Simulation summary

We ran SevenNet-l3i5 (machine-learned potential) on Ni3P2 in P-4m2 (uniaxial strain ε = +1% along [100]) and found that its volume per atom is 12.3 Å^3/atom.

When dibarium trisilicate in P2_1 ((001)-plane biaxial strain: -0.75%) is calculated with TASK, the average electron effective mass is 0.51 mₑ.

When NiMoF6 in R-3 (uniaxial strain ε = -1.2% along [0001]) is calculated with LDA+U, the largest single-site spin moment (m_max) is 1.695 μ_B.

We ran DFT-PBEsol on CaPdPO6 in P312 (at the lattice parameters of BaPdPO6) and found that its B_0 is 55 GPa.

We ran DFT-PBEsol on Li7Al3 in C2/m (remark: doubtful) and found that its N(E) within ~0.2 eV of E_F is 0.280 states/eV per atom.

When C6H6F8O6 in C2/c (at p = 1 GPa) is calculated with PET-OMat-S+D3(BJ) (machine-learned potential) (remark: doubtful: it relaxed to a cell whose proportions differ from the given one's by over 8%), the volume per atom is 9.9 Å^3/atom. Experimentally, C6H6F8O6 (C2/c) at ambient pressure has a volume of 11.06 Å³/atom (293 K, diffraction).

When MgCdScN in P21/m (Pm order with 56% unlike pairs) is calculated with AM05 (remark: doubtful: it includes the strain energy of another functional's geometry), the energy per atom referenced to the P2/m atomic arrangement is 0.955 meV per atom.

We ran DFT-HSE06 on ScBi2S4 in R-3m and found that its N(E) within ~0.2 eV of E_F is 0.333 states/eV per atom.